Calculated properties

CaCrRh2 (P4/mmm), at p = 6 GPa
functional: PBEsol+SOC
magnetization M: 0.50 μ_B/atom

CoPt7 (Fm-3m), +1% biaxial strain in the (001) plane
functional: DFT (LDA)
spin polarization near EF: -32.14 %
largest local magnetic moment (spin contribution): 2.046 Bohr magnetons
E_MCA (positive: easy axis, negative: easy plane): -0.019 meV/atom
Ku: -0.211 MJ/m³
orbital magnetic moment μL of the most magnetic species: 0.012 Bohr magnetons
E_strain: 3.004 meV/atom

NaLiGeTeO6 (R3), +2% (0001) biaxial strain, out-of-plane dimension fixed
functional: DFT-HSE06
calculated E_gap: 4.74 eV

PdFe (Pm-3m)
functional: DFT (LDA)
remark: not the ground state
cell volume per atom: 13.0 Å3/atom

TiIr (P4/mmm)
functional: SevenNet-l3i5 (machine-learned potential)
cell volume per atom: 15.1 Å3/atom
lab value: volume = 14.74 Å³/atom (diffraction)

Sn3SiS4Se4 (P2/m), biaxial ε∥ = -0.75%, (100) plane
functional: mBJ
calculated direct band gap: 1.704 eV

ordered Sn0.5Ge0.5 (Pmma)
functional: DFT-r2SCAN
density of electronic states g(E) within roughly 0.4 eV on either side of the Fermi level: 0.089 states/eV per atom
polycrystalline shear modulus in the Voigt-Reuss-Hill approximation: 33.27 GPa
Hill-averaged Young's modulus: 82.71 GPa
Hill-averaged Poisson ratio: 0.243
Vickers hardness HV from an empirical formula: 5.024 GPa
speed of sound (longitudinal, polycrystalline): 4.218 km s⁻¹

Na2H16SO12 (P-1)
functional: r²SCAN+rVV10
calculated direct band gap: 5.902 eV